Calculated properties

rock-salt ZrN (Fm-3m), +1.5% biaxial strain in the (001) plane; RPBE; average DOS within approximately ±0.2 eV of the Fermi level: 0.356 states/eV per atom; mean Fermi velocity ⟨vF⟩: 9.561 10⁵ m/s; E(ε) − E(0): 9.256 meV atom⁻¹; avg. in-plane stress (+ = tension): 7.659 GPa
BPO4 (boron phosphate) (P21, no. 4), P = 15 GPa; PET-OMat-S+D3(BJ) (machine-learned potential); ΔH relative to P3121: 75.13 meV atom⁻¹
Zn2N (R-3m, no. 166); LDA (remark: without LO-TO splitting); top zone-centre optical mode: 376 1/cm
AuCu2Sn (Amm2, no. 38); PBE; average DOS within approximately ±0.2 eV of the Fermi level: 0.290 states/eV per atom
3C-silicon carbide, +3% (111) biaxial strain; PBE; orientationally averaged effective hole mass (harmonic average): 0.504 m₀; E(ε) − E(0): 31.06 meV atom⁻¹; avg. in-plane stress (+ = tension): 15.12 GPa [experimental value: unstrained SiC (3C, F-43m): hole mass 0.45 m_e]
TiMo3Se4Te4 (P3m1, no. 156), +2% (0001) biaxial strain; PBE+D3(BJ); average DOS within approximately ±0.4 eV of the Fermi level: 0.311 states/eV per atom; E(ε) − E(0): 8.067 meV atom⁻¹; avg. in-plane stress (+ = tension): 2.943 GPa
ordered In0.2Ga0.4Al0.4N (Cm, no. 8), +2.4% axial strain in the [001] direction; PBEsol; E(ε) − E(0): 3.128 meV atom⁻¹; stress along the uniaxial loading direction (positive for tension): 3.749 GPa
AlBN2 (P3m1, no. 156); GLLB-SC; orientationally averaged effective hole mass (harmonic average): 0.966 m₀
ScGaAl2N4 (Pm), +1.6% biaxial strain in the (001) plane; mBJ; orientationally averaged effective hole mass (harmonic average): 3.402 m₀
CuS (copper(II) sulfide) (F-43m, no. 216); r2SCAN; cell volume per atom: 17.2 Å³ per atom [experimental value: CuS (P63/mmc): volume 16.96 Å³/atom (295 K, diffraction)]
Sb2SeTe2, sheet; r2SCAN; electron affinity χ: 4.18 eV
wurtzite beryllium telluride, +1.5% axial strain along [11-20] at fixed cross-section; PBE; calculated energy band gap: 2.05 eV [experimental value: unstrained BeTe (F-43m): band gap 2.8 eV (indirect)]